DFT results

With DFT-PBEsol, we obtain for a neutral silicon-site vacancy (VSi) (next to 1 Mo, 5 Si and 4 W) in orthorhombic W2MoSi6 (Fmmm, No. 69) (27-atom supercell) a density of states within about 0.4 eV of the Fermi level of 0.355 states/eV per atom.
Calculations on a neutral tungsten-site vacancy (VW) (next to 2 Mo and 6 W) in monoclinic W6Mo (C2/m, No. 12) (28-atom supercell) with DFT-PBEsol yield a density of states within about 0.4 eV of the Fermi level of 0.501 states/eV per atom.
Calculations on Bi substituting for Se in a sheet of NbSSe (1 in 12) with GFN1-xTB (tight binding) (remark: doubtful: the average over energy may be far from the value at the Fermi level itself, and can even change the other way) yield a density of states within about 0.4 eV of the Fermi level of 0.940 states/eV per atom.
Calculations on hexagonal MnCoP (P-62m, No. 189) with DFT-PBE yield a density of states within about 0.4 eV of the Fermi level of 0.640 states/eV per atom, a spin polarisation near the Fermi level of -34.63 % and a largest spin moment on one atom of 2.771 μB.
Calculations on cubic ferrous aluminate (Fd-3m, No. 227) with DFT-PBE (remark: doubtful) yield a density of states within about 0.4 eV of the Fermi level of 0.393 states/eV per atom.
With DFT (r2SCAN), we obtain for a neutral silver-site vacancy (VAg) in cubic Li2AgIn (F-43m, No. 216) (32-atom supercell) a density of states within about 0.4 eV of the Fermi level of 0.322 states/eV per atom.
With r2SCAN+D3(BJ), we obtain for a germanium atom occupying a tin lattice site (GeSn) (site 1 of 4) in orthorhombic Ag11CuSn4 (Pmm2, No. 25) (25% Ge substitution) a density of states within about 0.4 eV of the Fermi level of 0.233 states/eV per atom.
With DFT (LDA), we obtain for PtNi (C2/m) a density of states within about 0.4 eV of the Fermi level of 1.556 states/eV per atom, a spin polarisation near the Fermi level of -39.30 % and a largest spin moment on one atom of 0.690 μB. Experiment gives Ni0.5Pt0.5 (alloy, Fm-3m) an ordered moment of 0.28 μB (for Ni, magnetic diffuse neutron scattering).
With vdW-DF-cx, we obtain for monoclinic ZrWO4 (Pc, No. 7) a density of states within about 0.4 eV of the Fermi level of 0.351 states/eV per atom.
Calculations on a neutral interstitial carbon atom (C_i) in CsCl-type SiRu (32-atom supercell) with DFT (r2SCAN) (remark: doubtful) yield a density of states within about 0.4 eV of the Fermi level of 0.261 states/eV per atom.
With DFT (LDA), we obtain for HfSnTe4 (P2/m) a density of states within about 0.4 eV of the Fermi level of 0.480 states/eV per atom.
Calculations on Se substituting for P (site 7 of 8) in YTh3P8 (Pm) (1 in 16) with DFT-PBEsol yield a density of states within about 0.4 eV of the Fermi level of 0.255 states/eV per atom.
Calculations on a neutral H interstitial in Mg (Fm-3m) (36-atom cell) with LAK yield a density of states within about 0.4 eV of the Fermi level of 0.404 states/eV per atom.
Calculations on rhombohedral MgSi2 (R-3m, No. 166) with DFT-PBEsol (remark: doubtful) yield a density of states within about 0.4 eV of the Fermi level of 0.240 states/eV per atom.
With DFT-PBEsol, we obtain for a cadmium atom occupying a copper lattice site (CdCu) in cubic NaCu2 (Fd-3m, No. 227) (sublattice concentration 1/16) a density of states within about 0.4 eV of the Fermi level of 0.290 states/eV per atom.
Calculations on a molybdenum atom occupying a titanium lattice site (MoTi) in tetragonal TiHfCN (I-4m2, No. 119) (sublattice concentration 1/8) with r2SCAN+rVV10 yield a density of states within about 0.4 eV of the Fermi level of 0.263 states/eV per atom.
Calculations on a boron atom occupying a carbon lattice site (BC) (site 3 of 3) in orthorhombic Si6C5Ge (Pmm2, No. 25) (10% B substitution) with DFT-PBEsol yield a density of states within about 0.4 eV of the Fermi level of 0.055 states/eV per atom.
Calculations on a palladium atom occupying a ruthenium lattice site (PdRu) in rhombohedral BiRuO3 (R3c, No. 161) (25% Pd substitution) with PW91 yield a density of states within about 0.4 eV of the Fermi level of 0.612 states/eV per atom.
Calculations on Sc substituting for Zr in ZrNi2 (Fd-3m) (12.5% Sc) with AM05 yield a density of states within about 0.4 eV of the Fermi level of 0.961 states/eV per atom.
Calculations on monoclinic Ti6GaAl5 (C2/m, No. 12) with DFT-PBEsol yield a density of states within about 0.4 eV of the Fermi level of 0.852 states/eV per atom.
With PW91, we obtain for PdRu (C2/m) a density of states within about 0.4 eV of the Fermi level of 1.338 states/eV per atom.
With DFT (LDA), we obtain for a neutral germanium-site vacancy (VGe) in rhombohedral Si2CGe (R3m, No. 160) (28-atom supercell) a density of states within about 0.4 eV of the Fermi level of 0.156 states/eV per atom.
With r2SCAN+rVV10+SOC, we obtain for an indium atom occupying a palladium lattice site (InPd) in monoclinic PdNiSi2 (P21/m, No. 11) (sublattice concentration 1/8) a density of states within about 0.4 eV of the Fermi level of 0.344 states/eV per atom.
With DFT-PBE, we obtain for cubic HfTaV4 (F-43m, No. 216) (remark: doubtful) a density of states within about 0.4 eV of the Fermi level of 1.493 states/eV per atom.
Calculations on Ti2NbCN2 (P3m1) with DFT (r2SCAN) yield a density of states within about 0.4 eV of the Fermi level of 0.387 states/eV per atom.
Calculations on Mo substituting for Ta in TiTaNbC3 (P3m1) (1 in 4) with DFT-PBE yield a density of states within about 0.4 eV of the Fermi level of 0.337 states/eV per atom.
With revTPSS, we obtain for Hf7TiC5 (Cm) a density of states within about 0.4 eV of the Fermi level of 0.416 states/eV per atom.
Calculations on tetragonal TiZrCN (P4/mmm, No. 123) with DFT-PBEsol yield a density of states within about 0.4 eV of the Fermi level of 0.322 states/eV per atom.
With DFT-PBEsol, we obtain for a tin atom occupying a titanium lattice site (SnTi) (site 2 of 2) in monoclinic ordered Zr0.2Ti0.8N (C2/m, No. 12) (sublattice concentration 1/12) a density of states within about 0.4 eV of the Fermi level of 0.389 states/eV per atom.
Calculations on trigonal SnSi4C3Ge2 (P3m1, No. 156) with DFT (r2SCAN) yield a density of states within about 0.4 eV of the Fermi level of 0.110 states/eV per atom.
With DFT (r2SCAN), we obtain for an arsenic atom occupying a selenium lattice site (AsSe) in spinel CuRh2Se4 (12.5% As substitution) a density of states within about 0.4 eV of the Fermi level of 0.337 states/eV per atom.
With DFT-PBE, we obtain for a neutral silicon interstitial (Si_i) in FeB-type titanium monosilicide (32-atom supercell) a density of states within about 0.4 eV of the Fermi level of 0.473 states/eV per atom.